First-principles data

formula; space group; case; method; average volume per atom [A^3/atom]; lab value
C15 TaCo2; Fd-3m; -; DFT-PBE; 12.6; volume 12.59 Å³/atom (diffraction)
tetragonal Hg4S3Te; I-42m, #121; Fmm2 atomic arrangement; Stillinger-Weber (force field); 27.0; -
Ag2CuSn; Pmn21; +0.8% biaxial strain in the (100) plane; MACE-MPA-0 (machine-learned potential); 17.9; -
hexagonal AlSb (aluminium antimonide); P63/mmc, #194; -; DFT (LDA); 22.6; AlSb (F-43m): volume 28.86 Å³/atom (diffraction)
AlBNP; P-6m2; -3% uniaxial strain along [11-20]; DFT (LDA); 13.7; -
orthorhombic SrPbBi4O8; Amm2, #38; -; MACE-MPA-0 (machine-learned potential); 17.5; -
tetragonal EuNi2As2; I4/mmm, #139; -; DFT-PBE; 17.1; -
tetragonal In3GaS4; I422, #97; pressurized to 0.5 GPa; DFT-PBE; 24.7; -